DFT results

GGA-PBEsol gives the (0001) surface of bismuth sesquioxide (space group R-3c, #167) (slab thickness = 6.9 Å) an ionisation energy of 4.05 eV. HSE03 gives xenotime-type lutetium orthoarsenate a calculated max. energy gap near E_F of 5.709 eV and a calculated electronic gap between occupied and empty levels of 5.709 eV. r²SCAN gives hexagonal nickel monoselenide (space group P6_3/mmc, #194) a lattice parameter a of 3.652 Å, a c-axis length of 5.262 Å, a ρ_calc of 7.522 g/cm^3, a mean distance to the closest neighbouring atom of 2.485 Å and a shortest nearest-neighbor distance of 2.485 Å. Experiment gives NiSe (P63/mmc) a = 3.66, c = 5.36 Å (NiAs type) and a density of 7.2 g/cm³ (hexagonal, 298 K). GGA-PBE gives 1T-nickel ditelluride (space group P-3m1, #164) an average volume per atom of 23.2 A^3/atom. Measurements on it find a volume of 22.94 Å³/atom (diffraction). r²SCAN gives a neutral Ti monovacancy in TiAgZn3P4 (space group P-43m, #215) (cell size N_atoms = 36) an average outward displacement of the defect's nearest neighbors of -0.105 Å and a maximum change in position of a host atom of 0.117 Å. vdW-DF-C09 predicts that wurtzite aluminium nitride (space group P6_3mc, #186) has an average volume per atom of 10.6 A^3/atom. Experimentally, it has a volume of 10.43 Å³/atom (diffraction). MACE-MPA-0 (machine-learned potential) gives Fe4SeTe3 (space group Amm2) (remark: doubtful: it includes the strain energy of another functional's geometry) an E_form of -0.08 eV/atom. GGA-PBEsol predicts that Ag substituting for Au (site 2 of 3) in Pt6Au5Zn (space group P-6m2) (20% Ag) has a lattice parameter a of 2.779 Å, a c-axis length of 27.99 Å, a mean dopant–neighbour distance over the 12 closest atoms of 2.814 Å and a volume change per atom of -0.314 %. SCAN predicts that H substituting for O in Cu2OSe (space group P-4m2) (under -1.6% of biaxial strain in the (001) plane (on the ordered crystal's own axes), 25% H) has a density of states N(E) averaged over approximately E_F ± 0.4 eV of 0.410 states/eV per atom. MACE-MPA-0 (machine-learned potential) gives a neutral Ta antisite on the Sb site (site 1 of 2) in Ta3Mn3Sb2 (space group Pmm2, #25) (32-atom host supercell, chemical potentials taken from the elemental phases) a formation energy E_f of 0.14 eV. r²SCAN predicts that the (100) surface of VIr3 (space group I4/mmm, #139) (slab thickness = 7.6 Å) has a density of states N(E) averaged over approximately E_F ± 0.2 eV of 0.889 states/eV per atom. rev-vdW-DF2 predicts that a Fe atom occupying a W lattice site in ordered W0.5Mo0.5Te2 (space group P-6m2, #187) (1-in-4 replacement) has a net magnetic moment of the simulation cell (spin only) of 2.003 Bohr magnetons and a maximum local spin moment of 1.976 Bohr magnetons. r²SCAN+rVV10 predicts that an atomically thin sheet of dithallium oxide (space group R-3m, #166) (1 monolayer) has an electron affinity χ of 3.90 eV. rVV10 predicts that tungsten(IV) sulfide (space group P6_3/mmc, #194) has a calculated electronic band gap of 0.83 eV. In experiments on WS2 (P63/mmc), the band gap is 1.35 eV (layer-type). AM05 predicts that the (001) surface of Hf3C2N (space group I4/mmm, #139) (slab thickness = 6.9 Å) has a work function φ of 3.19 eV. GGA-PBE predicts that Pb3CdS4 (space group R-3m, #166) has a calculated electronic band gap of 0.72 eV. BLYP predicts that the (100) surface of Co2NiSi6 (space group Immm, #71) (slab thickness = 7.6 Å) (remark: doubtful: it includes the strain energy of another functional's geometry) has an E_surf of 1.01 J/m^2. GGA-PBE predicts that TiCrO4 (space group Cmmm, #65) has a lattice parameter a of 6.449 Å, a lattice parameter b of 6.482 Å and a c-axis length of 2.935 Å. GGA-PBEsol gives ThRu2Ge2 (space group I4/mmm, #139) an E_form of -0.71 eV/atom. GGA-PBE predicts that the (10-10) surface of Ga3ScAl2N6 (space group P31m, #157) (slab thickness = 9.7 Å) has an electron affinity χ of 3.51 eV. PBE+D3(BJ) gives a neutral Ga vacancy in AlGaO3 (space group R3c) (40-atom cell) a calculated max. energy gap near E_F of 3.375 eV and a calculated electronic gap between occupied and empty levels of 0.000 eV. In the lab, AlGaO3 (alloy, R-3c) shows a band gap of 6.45 eV (film, XPS energy-loss onset). MACE-MPA-0+D3(BJ) (machine-learned potential) predicts that the (001) surface of aluminium arsenide (space group Pa-3, #205) (slab thickness = 13.9 Å) has an E_surf of 0.71 J/m^2. r²SCAN gives the (110) surface of L10 AuCu (space group P4/mmm, #123) (slab thickness = 4.0 Å) a density of states N(E) averaged over approximately E_F ± 0.2 eV of 0.306 states/eV per atom. optB88-vdW gives the (110) surface of NbRu2Al (space group Fm-3m, #225) (slab thickness = 8.7 Å) (remark: doubtful: it includes the strain energy of another functional's geometry) an E_surf of 2.64 J/m^2.